Simulation summary

## cristobalite-type BAsO₄ (No. 82)
HSE06 results
computed bandgap: 6.8 eV

## MnO2 (I4/m), (110) surface
r2SCAN+U results
surface energy σ: 1.0 J/m2

## Fe₂Al₃ (No. 139)
r2SCAN results
shear modulus of elasticity: 101 GPa
Young modulus: 239 GPa

## ScAsS₃ (No. 11)
r2SCAN+D4 results
compression modulus: 34 GPa

## NbCrSi (No. 189)
r2SCAN results
shear modulus of elasticity: 113 GPa
Young modulus: 279 GPa

## Zn₂GaO₂N (No. 186), temperature: 300, grain: 20
r2SCAN results
lattice thermal conductivity along the most conductive direction at 300 K (BTE, r2SCAN): 52.84 W m-1 K-1
average LTC at 300 K excluding isotope scattering, from r2SCAN Boltzmann transport calculations: 51.50 W m-1 K-1
fractional four-phonon contribution to the inverse lifetime of heat-carrying phonons at 300 K from Boltzmann transport theory at the r2SCAN level: 8.1 %
thermal-conductivity-weighted median phonon mean free path at 300 K from r2SCAN BTE calculations: 196.4 nm
aa component of the lattice thermal conductivity tensor at 300 K (BTE with r2SCAN force constants): 52.84 W m-1 K-1
κ_ph(300 K) parallel to b from the Peierls–Boltzmann equation at the r²SCAN level: 52.84 W m-1 K-1

## Sr₂Zn₇(0001) surface (No. 166)
r2SCAN results
work function φ: 2.1 eV

## Na₂MgSiO₄ (No. 7)
r2SCAN's bands fitted to HSE06's (with spin-orbit coupling) results
HSE06+SOC band gap of the bands used: 5.66 eV

## InB₃O₆ (No. 5)
HSE06 results
computed minimum direct band gap: 5.59 eV
computed energy gap including spin-orbit interaction: 5.27 eV

## Ge₂Te₃ (No. 162)
r2SCAN+rVV10 results
remark: without scattering by electrons
aa component of the lattice thermal conductivity tensor at 300 K (BTE with r2SCAN force constants): 2.37 W m-1 K-1
κ_ph(300 K) parallel to b from the Peierls–Boltzmann equation at the r²SCAN level: 2.37 W m-1 K-1
c-axis κ_lat at 300 K from first-principles Boltzmann transport (r²SCAN): 0.93 W m-1 K-1
average LTC at 300 K excluding isotope scattering, from r2SCAN Boltzmann transport calculations: 1.91 W m-1 K-1
κ_lat along the highest-conductivity axis (T = 300 K, r2SCAN+rVV10): 2.4 W m-1 K-1

## TlNi₃O₆ (No. 63)
r2SCAN results
net spin moment: 0.0 μB per atom

## BaZnAsF (No. 129)
r2SCAN results
atomic volume: 21 A^3/atom

## CuAl₂AsSe₂ (No. 119)
r2SCAN results
atomic volume: 22 A^3/atom

## Zn₂V₄O₉ (No. 2)
Meep, on r2SCAN+U with the gap of HSE06 results
wire-grid polarizer extinction ratio at 248 nm: 19.3 dB
wire grid polarizer transmission (248 nm): 54 %

## Ba3Sr3Bi2N2 (P63/mmc), (21-30) surface
r2SCAN+rVV10 results
remark: may be polar
surface energy σ: 0.8 J/m2

## HgAl2S4 (I-4)
r2SCAN results
aa component of the lattice thermal conductivity tensor at 300 K (BTE with r2SCAN force constants): 2.62 W m-1 K-1
κ_ph(300 K) parallel to b from the Peierls–Boltzmann equation at the r²SCAN level: 2.62 W m-1 K-1
c-axis κ_lat at 300 K from first-principles Boltzmann transport (r²SCAN): 2.61 W m-1 K-1
thermal-conductivity-weighted median phonon mean free path at 300 K from r2SCAN BTE calculations: 53.3 nm
average LTC at 300 K excluding isotope scattering, from r2SCAN Boltzmann transport calculations: 2.63 W m-1 K-1
fractional four-phonon contribution to the inverse lifetime of heat-carrying phonons at 300 K from Boltzmann transport theory at the r2SCAN level: 20.0 %

## KRh₂P₂ (No. 139)
r2SCAN results
resistivity ρ at 300 K: 20 μΩ-cm

## NbTe₂ (No. 186)
r2SCAN+D4 results
remark: the magnetic order is undecided
net spin moment: 0.0 μB per atom

## Ca₂Rh₃Ge (No. 166)
r2SCAN with the coupling to phonons results
Sommerfeld coefficient γ (r2SCAN, SOC-corrected where applicable): 9.37 mJ/(mol K²)

## corundum-type In₂O₃ (No. 167)
Boltzmann equation in r2SCAN results
proportion of κ_L due to wave-like phonon tunnelling at 300 K (Boltzmann equation, r2SCAN): 1.91 %
κ_L anisotropy (max/min) at 300 K from the r²SCAN phonon BTE: 1.01
κ_lat along the lowest-conductivity axis (T = 300 K, BTE, r²SCAN): 15.96 W m-1 K-1
r2SCAN BTE mode-averaged phonon linewidth normalized by frequency at 300 K: 1.82 %
average κ_L (r2SCAN, 300 K): 16.0 W m-1 K-1
experiment: In2O3 (Ia-3): thermal conductivity 15 W/(m K) (single crystal, 300 K)

## Rh₂GeAs (No. 26)
r2SCAN with spin-orbit coupling results
band gap calculated with r2SCAN including spin-orbit coupling: 0.00 eV

## rock-salt TiN (Fm-3m)
vdW-DF3-opt2 results
calculated density: 5.46 g/cm³
energy above the convex hull of competing phases: -77 meV per atom
total DOS at the Fermi energy: 0.42 per eV per atom
experiment: density 5.4 g/cm³ (cubic (fcc))

## LiAlSi (F-43m)
r2SCAN results
calculated density: 1.99 g/cm³
energy above the convex hull of competing phases: -102 meV per atom
cohesive energy: 3.53 eV/atom

## Pr₂Cu₇Al₃(101) surface (No. 10)
r2SCAN results
surface energy σ: 1.4 J/m2

## Cu₄Zn₃Ga₂ (No. 166)
r2SCAN results
r2SCAN square-wire resistivity ρ (w = 8 nm, T = 300 K, any SOC correction included): 17.0 μΩ-cm
electron Drude lifetime τ_D at T = 300 K from r2SCAN, with spin–orbit correction if any: 10.8 fs
phonon-limited resistivity at 77 K from the Ziman formula (r2SCAN, including any spin-orbit correction): 1.31 μΩ-cm
plasma energy ħω_p calculated with r2SCAN, including any SOC shift: 8.04 eV
phonon-limited temperature coefficient of resistivity α (300 K): 0.352 % per K
resistivity anisotropy ρ_max/ρ_min (r2SCAN, with any spin-orbit correction): 1.25

## Ag4Sn3Se8 (R-3m)
r2SCAN+rVV10 results
compression modulus: 61 GPa

## CaCr4C4 (I4/m), (130) surface
r2SCAN results
surface energy σ: 1.6 J/m2

## Ho₂CF₂ (No. 164)
the Bethe-Salpeter equation for an X-ray absorption spectrum (on r2SCAN's bands) results
X-ray absorption cross section at the first maximum of the carbon K edge from the Bethe–Salpeter equation: 2.40 Mb

## NdScGe (No. 139)
r2SCAN+rVV10 results
compression modulus: 73 GPa

## Cu2MgSiTeSe3 (Cm), (010) surface
r2SCAN results
surface energy σ: 0.6 J/m2

## MgZr₃N (No. 221)
r2SCAN results
average interband ε_2 from 800 to 2500 nm: 26.9
average 700–1350 nm optical absorption per particle volume for a small spherical nanoparticle in water: 5.5 μm² per μm³
average 400–700 nm optical absorption per particle volume for a small spherical nanoparticle in water: 14.6 μm² per μm³

## monoclinic Na₃AlF₆(011) surface
r2SCAN+rVV10 results
surface energy σ: 0.7 J/m2